Calculated properties

Task: estimate the DFT (PBEsol) result for the (110) surface of IrCo2Ga [F-43m] (6.2 Å film).
Answer: net spin moment 0.93 Bohr magnetons per atom

Task: estimate the HISS result for lithium peroxide(001) [Pnma] (6.2 Å thick layer).
Answer: calculated energy band gap 4.71 eV
In experiments on bulk LiO (P63/mmc), the optical gap is 3.0 eV (powder, 295 K, UV/Vis diffuse reflectance).

Q: What does r2SCAN+D4 give for Ga<sub>2</sub>Ag<sub>5</sub>Ba(010) [Immm] (3.8 Å thick layer) (remark: doubtful)?
A: The electron work function is 3.67 eV.

Q: What does hybrid DFT (HSE06) give for Si<sub>2</sub>CGe(110) [Fmm2] (8.1 Å thick layer)?
A: The electron affinity (EA) is 4.46 eV.

Q: What does PET-OMAD-S (machine-learned potential) give for Sn<sub>3</sub>Te<sub>2</sub>S<sub>2</sub> [C2/m]?
A: The atomic volume is 28.1 Å^3/atom.

Q: What does hybrid DFT (HSE06) give for GaCd<sub>3</sub>Pd<sub>8</sub> [P1]?
A: The E<sub>form</sub> is -0.56 eV per atom.

Task: estimate the r2SCAN+D3(BJ)-ATM result for Mg2Zn3O5 [C2].
Answer: m<sub>e</sub>* 0.28 m_0

Q: What does PET-OMat-S (machine-learned potential) give for Zr on the Ba site (ZrBa) in In<sub>2</sub>Ag<sub>2</sub>Ba [Cmme] (on 1 of 6 sublattice sites) (remark: doubtful: the cell's symmetry or starting geometry may have kept it from a lower structure)?
A: The energy of substitution is 2.40 eV.